r²SCAN predicts that IrPd (P4/mmm) has a volume of 14.5 Å³/atom. PBEsol predicts that SrAs (P6̄2m) has a density of 4.505 g/cm³, a mean distance to the nearest neighbour of 2.850 Å, a lattice constant a of 8.255 Å, a lattice constant c of 6.091 Å and a mean distance from the As site to its first shell of neighbours of 2.560 Å. PBEsol predicts that CaCl₂ (calcium chloride) (Fm3̄m) has a shear modulus (Hill average) of 14.86 GPa, a Young's modulus (Hill average) of 40.04 GPa, an elastic constant C11 of 94.69 GPa, an elastic constant C12 of 18.05 GPa and an elastic constant C44 of 6.89 GPa. PBEsol predicts that ZrSiTe (zirconium silicon telluride) (P4/nmm) has a lowest optical phonon at the zone centre (negative if imaginary) of 84.99 cm⁻¹. PBEsol predicts that CaCd₂P₂ (P3̄m1) has a volume of 21.7 Å³/atom. Experiment gives CaCd2P2 (P-3m1) a volume of 22.28 Å³/atom (diffraction). PET-OMAD-S (machine-learned potential) gives CrB-type scandium monosilicide a volume of 17.6 Å³/atom. HSE06 predicts that antifluorite rubidium sulfide (Fm3̄m) (-1.2% biaxial strain parallel to (110)) has a calculated band gap of 3.05 eV. optB86b-vdW predicts that A15 V₃Ge (Pm3̄n) has a density of states within about 0.2 eV of the Fermi level of 1.476 states/eV per atom. MEAM (force field) gives hexagonal close-packed yttrium (+1.5% biaxial strain parallel to (0001)) a volume of 33.8 Å³/atom. As measured, unstrained Y (P63/mmc) has a volume of 33.79 Å³/atom (diffraction). PBEsol predicts that BeZnS₂ (P3m1) has a volume of 16.7 Å³/atom. PBEsol gives ZrTe (zirconium monotelluride) (P6̄m2) an energy of formation of -0.99 eV/atom. PBEsol predicts that NbWC (P4/nmm) has a density of states within about 0.2 eV of the Fermi level of 0.472 states/eV per atom, a shear modulus (Hill average) of 158.6 GPa, a Young's modulus (Hill average) of 403.6 GPa, an elastic constant C11 of 476.8 GPa, an elastic constant C12 of 190.4 GPa and an elastic constant C13 of 194.4 GPa. PBEsol gives ScAuSi (F-43m) an elastic constant C44 of 64.10 GPa, a Poisson's ratio (Hill average) of 0.315, a longitudinal speed of sound in a polycrystal of 4.864 km/s, a transverse speed of sound in a polycrystal of 2.529 km/s and an elastic Debye temperature of 315.4 K. r²SCAN gives B2 TiRu (Pm-3m) a phonon-limited resistivity at 300 K of 5.3 μΩ cm. MEAM (force field) gives face-centered cubic lead (at 1 GPa) a volume of 29.7 Å³/atom. When Pb (Fm-3m) at ambient pressure is measured, the volume is 30.32 Å³/atom (diffraction). PBEsol gives LaIrSi3 (I4mm) (+2% biaxial strain in the (001) plane, other dimensions held) a calculated band gap of 0.00 eV. In the lab, unstrained LaIrSi3 (I4mm) shows a band gap of 0 eV (a metal, no gap). PBE gives rock-salt SrO (Fm-3m) (-3% biaxial strain in the (001) plane) a calculated band gap of 3.26 eV. In experiments on unstrained SrO (Fm-3m), the band gap is 5.7 eV. BLYP predicts that Cu₃AgBr₄ (Pm3̄m) (remark: doubtful: it includes the strain energy of another functional's geometry) has an energy of mixing from AgBr and CuBr in the Fm-3m structure of 24.83 meV/atom. PBEsol gives NaLi2Y3S6 (C2/m) a mean distance from Na to its 6 nearest neighbours of 2.791 Å and a mean distance from Li to its 6 nearest neighbours of 2.745 Å. PBEsol gives ScTiN₂ (P4/nmm) (superlattice with 2/2 periodicity) a density of states within about 0.4 eV of the Fermi level of 0.269 states/eV per atom. mBJ gives perovskite potassium magnesium hydride (uniaxially strained by -2.25% along [111], zero transverse strain) a hole mass (harmonic mean over directions) of 1.112 m_e. PET-OMAD-S (machine-learned potential) gives B3 aluminum phosphide (+0.8% biaxial strain parallel to (110)) an energy relative to the unstrained cell of 1.357 meV/atom and a mean in-plane stress, positive in tension of 1.313 GPa. MACE-MPA-0 (machine-learned potential) gives Ir₃Si (Pm3̄m) a lowest optical phonon at the zone centre (negative if imaginary) of -79.51 cm⁻¹. PET-OMAD-S (machine-learned potential) predicts that ordered LiI₀.₇₅Cl₀.₂₅ (Pm3̄m) (remark: doubtful: the cell and its end members may not have kept one structure) has an energy of mixing from LiCl and LiI in the Fm-3m structure of 52.33 meV/atom.